rev-vdW-DF2 gives ZrWO5 (Pm) (-1% biaxial strain in the (001) plane) an atomic volume of 13.4 Å³ per atom. GGA-PBEsol gives Hf2NbMoN4 (P-6m2) ((0001)-plane biaxial strain: +0.5%) an atomic volume of 10.8 Å³ per atom. GGA-PBEsol predicts that Al4As3Sb (Pmm2) (-0.8% biaxial strain in the (100) plane) has an atomic volume of 24.1 Å³ per atom. RPBE predicts that HfZrGeSnO8 (I-4) has an atomic volume of 11.5 Å³ per atom. RPBE predicts that HfNbCl6 (Fm-3m) has an atomic volume of 30.3 Å³ per atom. Measurements on GeO2 (P42/mnm) find a volume of 9.23 Å³/atom (diffraction). LDA predicts that tetragonal germanium oxide has an atomic volume of 9.4 Å³ per atom. Experimentally, Si (Ia-3) has a volume of 18.26 Å³/atom (diffraction). GFN1-xTB (tight binding) predicts that elemental silicon-III has an atomic volume of 20.2 Å³ per atom. In the lab, AgAl (R-3m) at ambient pressure shows a volume of 17.18 Å³/atom (diffraction). EAM (force field) predicts that AgAl (Cmmm) (at 10 GPa) (remark: doubtful: it relaxed to a cell whose proportions differ from the given one's by over 8%) has an atomic volume of 15.8 Å³ per atom. Experiment gives unstrained Sb (R-3m) a volume of 29.96 Å³/atom (4 K, diffraction). r²SCAN predicts that gray antimony (Sb) (uniaxial [11-20] strain of +0.5%) has an atomic volume of 31.6 Å³ per atom. MACE-MPA-0 (machine-learned potential) predicts that ordered CdS0.75Te0.25 (P3m1) has an atomic volume of 28.8 Å³ per atom. GGA-PBE gives NbNiAl2 (I-4m2) ((001)-plane biaxial strain: -1.5%) an atomic volume of 14.6 Å³ per atom. GGA-PBE gives KNi2Pb9 (P6/mmm) an atomic volume of 30.7 Å³ per atom. r²SCAN predicts that Hf2CoNi2Si4 (Imm2) (at 6 GPa) has an atomic volume of 13.9 Å³ per atom. In experiments on unstrained LuH2 (Fm-3m), the volume is 10.62 Å³/atom (diffraction). GGA-PBEsol predicts that fluorite-type LuH2 (Fm-3m) (+0.5% biaxial strain in the (111) plane) has an atomic volume of 10.3 Å³ per atom. Measurements on unstrained GaSe (P63/mmc) find a volume of 24.13 Å³/atom (diffraction). PBE+D3(BJ) predicts that beta-GaSe (P63/mmc) (+1.2% biaxial strain in the (0001) plane) has an atomic volume of 25.1 Å³ per atom. Experimentally, CaMgC2O6 (R-3) has a volume of 10.69 Å³/atom (diffraction). MACE-MPA-0 (machine-learned potential) gives dolomite CaMgC2O6 an atomic volume of 11.0 Å³ per atom.